formula	space group	system	experiment	functional	remark	result
hcp Lu(0001) surface	-	21.9 Å slab	-	DFT (PBE)	-	density of states within about 0.2 eV of the Fermi level 2.058 states/eV per atom
Cu2Sb-type MnAlGe(1 0 0) surface	-	7.7 Å slab	-	DFT (PBEsol)	-	net moment 0.76 μB per atom
Mg₂ZnO₃(0 1 0) surface	#71	8.5 Å slab	-	DFT (PBE)	-	electron affinity 2.66 eV
Hf₃ZnN	#63	point defect Znᵢ (q = 0), supercell of 30 atoms	-	revPBE	-	density of states within about 0.4 eV of the Fermi level 0.542 states/eV per atom
BiSbTe₃	-	point defect v_{Te} (q = 0) (next to 1 Bi and 2 Sb) in a sheet, supercell of 20 atoms	-	DFT (PBEsol)	-	height between the outermost atoms 7.377 Å; mean outward shift of the defect site's first shell of neighbours -0.054 Å; largest shift of a host atom 0.117 Å
MgCd3Zn2O6	P3m1	-	-	r2SCAN+D4	doubtful: it includes the strain energy of another functional's geometry	energy of formation -1.61 eV per atom
ZrSe₃	#11	free-standing 2D crystal, thickness 1 layer	-	r2SCAN+D3(BJ)	-	mean distance to the nearest neighbour 2.539 Å; height between the outermost atoms 6.212 Å; lattice constant a 3.760 Å; lattice constant b 5.443 Å
Si2N2O	-	(110) film, about 9 Å thick, with P for the outermost N	-	DFT (PBEsol)	-	mean distance to the nearest neighbour 1.708 Å; height between the outermost atoms 9.344 Å; distance from a replaced site to the nearest atom of the rest of the film 2.103 Å
CuZnSe2	R3m	-	-	DFT (PBE)	-	volume 22.2 Å³ per atom
NaLiPtH4	I-4m2	-	-	DFT (PBE)	doubtful	birefringence (extraordinary less ordinary index) -0.033
ScZnInO₄	#160	-	-	SevenNet-l3i5 (machine-learned potential)	-	volume 13.1 Å³ per atom
CrSBr	Pmmn	-	saturation moment per atom = 0.9167 μB (orthorhombic layered van der Waals, single crystal, in a saturating field, magnetization)	LDA+U	-	net moment 1.00 μB per atom